- CuTaS2 [P63/mmc, hexagonal]: r2SCAN volume-specific absorption cross-section σ_abs/V of a small sphere in H₂O (400–700 nm) 11 μm²/μm³, volume-specific absorption cross-section σ_abs/V of a small sphere in H₂O (700–1350 nm) 2.5 μm²/μm³
- MnF3 [Pm-3m, cubic]: r2SCAN+U atomic volume 14.1 Å³ per atom; vs experimental value: MnF3 (C2/c): volume 12.55 Å³/atom (diffraction)